Compound & Symmetry & Case & Functional & Remark & Result & experimental value \\
\hline
Ag2MgGeSe4 & I-4 & - & the study of doping limits (r2SCAN+rVV10, against HSE06's band edges) & - & n-type doping limit below the CBM 0.409 eV; p-type pinning level E_pin − E_VBM 0.30 eV & - \\
Ca4MgCu & No. 216 & (331) surface & r2SCAN meta-GGA & - & E_surf 0.64 J/m2 & - \\
CuGa2AsSe2 & No. 119 & - & HSE06+D3 & - & magnetization M 0.00 μB/atom & - \\
Sr8Pd23NbO32 & No. 44 & - & r2SCAN meta-GGA & - & magnetization M 0.00 μB/atom & - \\
Cu3VS4 & P-43m & - & HSE06 hybrid DFT & - & computed band-gap energy 2.05 eV & optical gap 1.3 eV (at an unstated temperature, by infrared absorption) \\
UZr2N3 & No. 62 & - & r2SCAN meta-GGA & - & formation energy from the elements -1.80 eV per atom & - \\
Tm3ZnN & Pnma & (010) surface & r2SCAN meta-GGA & - & E_surf 1.41 J/m2 & - \\
CdIn2GeN4 & No. 31 & - & r2SCAN+rVV10 & - & computed band-gap energy 0.67 eV & - \\
chalcopyrite silver aluminum telluride & - & - & r2SCAN+rVV10 & - & me* 0.15 mₑ & - \\
Ba3SrNb2O9 & No. 164 & (10-12) surface & r2SCAN meta-GGA & - & IP 5.13 eV & - \\
LiMg6Cu & No. 139 & (114) surface & RPBE & - & RPBE adsorption energy of H -0.334 eV; RPBE Ead(CO) -0.63 eV; DFT-RPBE adsorption energy of atomic hydrogen minus that of CO 0.30 eV & - \\
BaTl8 & I4/mmm & (10-1) surface & r2SCAN+rVV10 & - & E_surf 0.53 J/m2 & - \\
LaPd2Al2 & P4/nmm & - & r2SCAN meta-GGA & - & formation energy from the elements -0.89 eV per atom & - \\
RbNaPdSb2 & No. 63 & - & r2SCAN+rVV10 & - & magnetization M 0.00 μB/atom & - \\
Ba24Sr11LuO36 & No. 47 & - & r2SCAN0 & - & magnetization M 0.00 μB/atom & - \\
NbRhSn half-Heusler & - & (311) surface & r2SCAN+rVV10 & may be polar & E_surf 2.36 J/m2 & - \\